crystal, symmetry, system, method, remark, result, lab value
rhombohedral ordered Hf₀.₇₅Ti₀.₂₅Se₂, "R-3m, #166", -, rev-vdW-DF2, -, volume 24.8 Å³/atom, -
Rb2RuCl5Br, I4mm, "(100) surface, 3.5 Å film", r2SCAN meta-GGA, doubtful: the reference from which the result counts may be unsound, surface energy 0.13 J/m2, -
tetragonal CuAl₈(110) slab, "I4/mmm, #139", 11.9 Å thin film, r2SCAN meta-GGA, -, work function 4.49 eV, -
orthorhombic WCrO₄(010) slab, "Cmmm, #65", 10.0 Å thin film, HSE06 hybrid DFT, not the ground state, magnetic moment 0.61 μB/atom, -
monoclinic MgZn₅S₃Se₃, "Cm, #8", "neutral S vacancy (VS) (next to 4 Zn), 36-atom supercell", r2SCAN0, -, calculated widest gap near the Fermi level 3.749 eV; calculated gap between filled and empty levels 3.749 eV, -
triclinic CuSiF₆ (copper(II) hexafluorosilicate), "P-1, #2", "O substitutional on F (OF) (site 1 of 3), O doping level: 16.7%", PBEsol+D3, -, calculated gap between filled and empty levels 0.349 eV, -
trigonal AsS₂, "P-3m1, #164", -, r2SCAN+D3(BJ), -, density of states within about 0.4 eV of the Fermi level 0.422 states/eV per atom, -
MoRu10Co, R-3, "Pd substituting for Co, 1 in 4", HSE06 hybrid DFT, -, substitution energy -1.01 eV, -
NaPSe3, C2/m, -, HSE06 hybrid DFT, -, volume 27.4 Å³/atom, -
tetragonal HfRh₂Co, "P4/mmm, #123", "neutral Hf-on-Co antisite defect (HfCo), 32 atoms per supercell, pure elements as reference", DFT (PBEsol), doubtful: it relaxed to a cell whose proportions differ from the given one's by over 8%, formation energy -0.50 eV, -
cubic MoCu₃Te₄, "P-43m, #215", "neutral Te vacancy (VTe), 32 atoms per supercell, pure elements as reference", r2SCAN+SOC, doubtful: it includes the strain energy of another functional's geometry, formation energy 2.98 eV, -
La2Hf2O5Se2, I4/mmm, -, r2SCAN meta-GGA, -, hole mass (harmonic mean over directions) 0.584 m_e, -
monoclinic MgZn₂(001) slab, "C2/c, #15", 7.2 Å thin film, DFT (PBEsol), -, work function 3.82 eV, -
monoclinic RuSnSe, "P2₁/c, #14", -, r2SCAN meta-GGA, -, formation energy -0.26 eV/atom, -
rhombohedral Hf₈C₅N₃, "R-3m, #166", "neutral Hf vacancy (VHf) (next to 3 C and 3 N), 32 atoms per supercell, pure elements as reference", HSE06 hybrid DFT, doubtful: it includes the strain energy of another functional's geometry, formation energy 5.95 eV, -
orthorhombic PtPd₁₄Bi, "Amm2, #38", -, rev-vdW-DF2, -, density of states within about 0.4 eV of the Fermi level 1.522 states/eV per atom, -
orthorhombic ordered Cd₀.₂Hg₀.₆Zn₀.₂Se(100) slab, "Imm2, #44", 8.5 Å thin film, r2SCAN+D4, -, ionization potential 5.63 eV, -
TaW2Mo, Imm2, "neutral Mo vacancy, 36-atom cell, from the pure elements", DFT (PBEsol), -, formation energy 4.34 eV, -
PdCu8, I4/mmm, -, DFT (PBEsol), -, volume 11.7 Å³/atom, -
Ti3C2Si, P63/mmc, "Pd substituting for Si, 1 in 8", r2SCAN meta-GGA, -, substitution energy 0.71 eV, -
orthorhombic CaMg₅Cu₂(010) slab, "Immm, #71", 12.3 Å thin film, r2SCAN+rVV10, -, work function 3.44 eV, -
monoclinic RuCuO₄, "P2₁/c, #14", -, DFT (PBEsol), -, formation energy -0.79 eV/atom, -
Sc3Ir2Cu, P4/mmm, -, HSE06 hybrid DFT, doubtful: it includes the strain energy of another functional's geometry, formation energy -0.93 eV/atom, -
IrRh2In4, -, "(10-11) film, about 8 Å thick (on the ordered crystal's own axes), with Pb for the outermost In", HSE06 hybrid DFT, -, calculated band gap 0.00 eV, -
4Hb-tantalum diselenide, "P6₃/mmc, #194", "Si substitutional on Se (SiSe) (site 1 of 2), substitution level 1/24", HSE06 hybrid DFT, doubtful: it includes the strain energy of another functional's geometry, substitution energy 2.44 eV, -
monazite-type bismuth phosphate, "P2₁/c, #14", -, r2SCAN meta-GGA, -, lattice constant a 6.488 Å; lattice constant b 6.965 Å; lattice constant c 8.175 Å; β of the conventional cell 126.5 °, "b = 6.942 Å (300 K, powder X-ray diffraction, on the paper's own axes)"
monoclinic La₃Ni₄Si₂, "C2/m, #12", -, DFT (PBEsol), -, density of states within about 0.2 eV of the Fermi level 0.785 states/eV per atom, -
tetragonal HfIrRhSn, "I-4m2, #119", "neutral Sn vacancy (VSn), 32 atoms per supercell, pure elements as reference", r2SCAN meta-GGA, -, formation energy 1.53 eV, -
monoclinic Hf₃PTe₃(010) slab, "P2₁/m, #11", 5.7 Å thin film, HSE06 hybrid DFT, doubtful: it includes the strain energy of another functional's geometry, surface energy 0.99 J/m2, -
tetragonal Cu₄Zn₃, "I4/mmm, #139", "Ga substitutional on Zn (GaZn) (next to 6 Cu and 8 Zn), substitution level 1/15", SG4, doubtful: it includes the strain energy of another functional's geometry, substitution energy -0.03 eV, -
trigonal Rb₂NaIrBr₆(10-10) slab, "P-3m1, #164", 19.1 Å thin film, HLE17, -, ionization potential 6.50 eV, -
orthorhombic Ba₃SiI₂, "Fddd, #70", "Sn substitutional on Si (SnSi), substitution level 1/4", HISS, -, calculated widest gap near the Fermi level 0.685 eV; calculated gap between filled and empty levels 0.685 eV, -